DFT results

MgTa2C (R3m) was studied in r2SCAN, where its density equals 10.56 g/cm³, its mean distance to the nearest neighbour equals 2.398 Å, its lattice constant a equals 3.108 Å, its lattice constant c equals 22.45 Å and its mean distance from the Ta site to its 3 nearest neighbours equals 2.170 Å.
La3AuGa2 (P4/mmm) (biaxial ε_∥ = -1.5%, (001) plane) was studied in PBEsol (remark: without LO-TO splitting), where its highest zone-center phonon frequency equals 132 cm-1.
TaAl2W3 (P4/mmm) was studied in HSE06, where its density of states within about 0.2 eV of the Fermi level equals 0.571 states/eV per atom.
Co2Ni2GePb (P4mm) was studied in PBEsol+SOC, where its density of states within about 0.2 eV of the Fermi level equals 1.129 states/eV per atom, its largest spin moment on one atom equals 0.969 μB and its largest orbital moment on one atom, in size equals 0.087 μB.
In3AlP4 (Pm) was studied in PET-MAD-S 1.6 (machine-learned potential), where its lowest optical phonon at the zone centre (negative if imaginary) equals 54.56 cm⁻¹.
γ-GaSe (R3m) (-1% uniaxial strain along [1-100]) was studied in HSE06+D3, where its volume equals 24.8 Å³/atom. When unstrained GaSe (P63/mmc) is measured, the volume is 24.24 Å³/atom (diffraction).
Within PBEsol, SrCa3TeS3 (Amm2) is found to have a formation energy of -2.01 eV/atom.
Cd4Al3GaAs4O4 (P1) was studied in r2SCAN, where its hole mass (harmonic mean over directions) equals 0.597 m_e.